Task: estimate the r2SCAN result for BaTiN2 [Pbca].
Answer: ion-clamped dielectric constant (r²SCAN) 5.99

Task: estimate the HSE06 result for orthorhombic Mg3AsN [Ibca].
Answer: theoretical E_gap 0.00 eV

Q: What does r2SCAN give for a cubic AlReMo2(210) slab [Fm-3m]?
A: The work function Φ is 4.27 eV.

Task: estimate the r2SCAN+rVV10 result for GeMoO5 [P4/n].
Answer: theoretical E_gap 2.83 eV

Task: estimate the r2SCAN result for a hexagonal Th3Cu2S7(10-11) slab [P63] (remark: may be polar).
Answer: surface energy 0.83 J/m²

Task: estimate the r2SCAN result for orthorhombic Sn2AuPd5 [Pbam].
Answer: total magnetic moment per atom 0.00 μB/atom

Q: What does r2SCAN give for orthorhombic ThBa2O4 [Pbam]?
A: The crystal density is 7.01 g cm⁻³, the decomposition energy (negative if stable) is -20 meV/atom and the cohesive energy is 6.45 eV per atom.

Task: estimate the r2SCAN result for hexagonal VAlN2 [P63/mmc].
Answer: ion-clamped dielectric constant (r²SCAN) 14.85

Q: What does r2SCAN give for the (211) surface of Ir3Ge7 [Im-3m]?
A: The work function Φ is 4.71 eV.

Q: What does r2SCAN give for a triclinic Al7GaAg4Na4O16(10-1) slab [P1]?
A: The surface energy is 1.33 J/m².

Q: What does PBEsol give for CsBa6Zr7O21 [R-3]?
A: The E_f is -3.24 eV per atom.

Q: What does revTPSS give for MoAg55Al8 [P4/mmm]?
A: The total magnetic moment per atom is 0.00 μB/atom.

Task: estimate the r2SCAN result for tetragonal BeZn6HgTe8 [P-42m].
Answer: shear modulus 25 GPa and modulus of elasticity in tension 64 GPa

Task: estimate the r2SCAN result for a cubic Ga15GdAs16(211) slab [I-43m] (remark: may be polar).
Answer: surface energy 0.90 J/m²

Task: estimate the r2SCAN result for monoclinic Zr2Sc2GeS8 [C2/m].
Answer: K0 42 GPa

Task: estimate the r2SCAN result for trigonal SnTh2O5 [P-3m1].
Answer: crystal density 8.79 g cm⁻³, decomposition energy (negative if stable) 68 meV/atom and cohesive energy 7.10 eV per atom

Q: What does r2SCAN give for an orthorhombic HfSr2O4(111) slab [Pbam]?
A: The r2SCAN E_ads(H2, molecular) is -0.13 eV.

Task: estimate the HSE06 result for orthorhombic ScVO4 (scandium vanadate) [Cmcm].
Answer: theoretical lowest direct bandgap 4.65 eV
In experiments on ScVO4 (I41/amd), the optical gap is 3.49 eV (77 K, lowest band of the luminescence excitation spectrum).

Task: estimate the HSE06 result for AlCrTa2O8 [Imm2].
Answer: E_f -2.86 eV per atom

Q: What does r2SCAN+U give for a pyrochlore In2Pt2O7(211) slab (remark: may be polar)?
A: The surface energy is 2.16 J/m².

Task: estimate the HSE06 result for rhombohedral UTh2Gd2O10 [R-3m].
Answer: theoretical E_gap 2.99 eV

Task: estimate the r2SCAN result for orthorhombic ZrCuCsS3 [Cmcm].
Answer: total magnetic moment per atom 0.00 μB/atom

Q: What does r2SCAN, with faces that a learned potential relaxed and DFT didn't give for cubic Ir7Hf4Ge6 [Im-3m]?
A: The E_form of a 5 nm particle from MLFF-relaxed slabs not re-relaxed in DFT is -0.527 eV per atom.

Task: estimate the r2SCAN result for orthorhombic Co2ReWP2 [Pmn21].
Answer: shear modulus 129 GPa and modulus of elasticity in tension 337 GPa